At the r²SCAN level, FeB-type ZrSi(100) (13.9 Å film) shows a WF of 2.49 eV.
At the r²SCAN level, IrCoSi2(100) (space group P21) (13.7 Å film) shows a WF of 4.82 eV.
According to GGA-PBEsol, a neutral aluminum interstitial in CuAu-ordered AlInAs2 (space group P-4m2) (under +2.4% of biaxial strain in the (001) plane (on the ordered crystal's own axes), 32-atom cell) has a maximum host-atom displacement of 0.121 angstrom.
At the LDA level, a 2D form of GeSb2Te4 (space group R3m) (1 layer) shows a formation enthalpy of -0.05 eV per atom.
According to PET-MAD-S 1.6 (machine-learned potential), BiPd (space group P63/mmc) has a cell volume per atom of 22.6 Å³/atom. In experiments on it, the volume is 22.04 Å³/atom (diffraction).
At the PET-OMAD-S (machine-learned potential) level, TiSnSe4(110) (space group Imma) (7.8 Å film) shows an E_surf of 0.31 J/m2.
At the HSE06@PBE level, Bi2Sb2Se3Te3 (space group Cm) shows a theoretical min. direct gap of 0.450 eV.
According to GGA-PBE, a neutral O vacancy (site 1 of 3) in InAlO3 (space group C2/m) (30-atom cell, from the pure elements) (remark: doubtful: it includes the strain energy of another functional's geometry) has an E_f of 4.25 eV.
At the GGA-PBEsol level, Zr4CAs4 (space group I4/mmm) shows a cell parameter a of 4.639 angstrom, a lattice parameter c of 21.56 angstrom, a density ρ of 4.843 g/cm^3, a mean distance to the closest neighbouring atom of 2.505 angstrom and a minimum interatomic distance of 2.320 angstrom.
At the rev-vdW-DF2 level, a 2D form of Sn2SSe3 (space group Pc) (1 layer) shows a theoretical min. direct gap of 0.852 eV.
At the PBE+D3(BJ) level, a 2D form of Hf2TiS6 (space group C2/m) (1 layer) shows an EA of 5.56 eV.
At the r2SCAN+rVV10 level, neutral indium on the aluminum site in AlInN2 (space group R-3m) (28-atom cell, from the pure elements) (remark: doubtful: it includes the strain energy of another functional's geometry) shows an E_f of 3.32 eV.
At the SevenNet-l3i5 (machine-learned potential) level, a substitutional carbon impurity at the nitrogen site (site 1 of 2) in BN (space group P-6m2) (1 in 18) (remark: doubtful: it includes the strain energy of another functional's geometry) shows a substitution energy E_sub of 3.87 eV.
At the GGA-PBEsol level, SiSn(0001) (space group R-3m) (6.9 Å film, hydrogen-capped) shows an IP of 4.67 eV.
At the r²SCAN level, TiMoN(100) (space group Imma) (6.2 Å film) shows a WF of 3.63 eV.
According to SevenNet-0+D3(BJ) (machine-learned potential), Mg2H2O3 (space group P-3m1) has a cell volume per atom of 8.6 Å³/atom.
At the HSE06@PBE level, LiGaSSe(100) (space group Pmn21) (5.8 Å film) shows an EA of 3.66 eV.
At the GGA-PBEsol level, LaYCl6 (space group P-6) shows a static relative permittivity of 9.4.
According to GGA-PBEsol, GaAl2P2N(100) (space group Imm2) (7.2 Å film) has an E_surf of 0.95 J/m2.
At the LDA level, W4As4IBr3 (space group Pm) (remark: doubtful: it includes the strain energy of another functional's geometry) shows a formation enthalpy of -0.05 eV per atom.
At the GGA-PBEsol level, Pb4TeS3 (space group Pm-3m) shows a cell volume per atom of 27.8 Å³/atom.
At the PW91 level, GeSi2O6 (space group C2) (remark: doubtful: it includes the strain energy of another functional's geometry) shows a formation enthalpy of -2.29 eV per atom.
At the r²SCAN level, Ti4N4SO (space group Cm) (remark: doubtful: the cell and its end members may not have kept one structure) shows a mixing energy relative to Ti2N2O and Ti2N2S in the Cmc21 structure of 1.194 meV/atom.
According to LDA, a 2D form of PdNb2S6 has a theoretical band gap of 0.00 eV.
At the GGA-PBE level, a neutral germanium-site vacancy (site 3 of 3) in Ge3Si13 (space group Cm) (32-atom cell) shows a theoretical highest occupied to lowest unoccupied eigenvalue gap of 0.000 eV.
According to PET-MAD-S 1.6 (machine-learned potential), a neutral Ga vacancy (site 2 of 2) in InGaAs2 (space group Amm2) (32-atom cell, from the pure elements) has an E_f of 3.63 eV.
At the LAK level, a 2D form of SnSb2Te4 (space group R-3m) (2 layers) shows an EA of 4.03 eV.
According to r2SCAN+rVV10, a 2D form of H2MnO2 has an EA of 1.35 eV.
According to GGA-PBEsol, neutral boron on the arsenic site (site 5 of 6) in GaB2As3 (space group P3m1) (36-atom cell) has an average DOS within approximately ±0.4 eV of the Fermi level of 0.118 states/eV per atom.
At the PET-OMat-S (machine-learned potential) level, NbWMoS6 (space group Cm) (remark: doubtful: it includes the strain energy of another functional's geometry) shows a formation enthalpy of -0.89 eV per atom.
According to GGA-PBEsol, a neutral selenium-site vacancy in a sheet of WSeTe (36-atom cell, from the pure elements) has an E_f of 3.17 eV.
At the PBEsol+D3 level, a substitutional phosphorus impurity at the sulfur site (site 2 of 3) in Sb2STe2 (space group P3m1) (1 in 9) (remark: doubtful: it includes the strain energy of another functional's geometry) shows a substitution energy E_sub of 1.05 eV.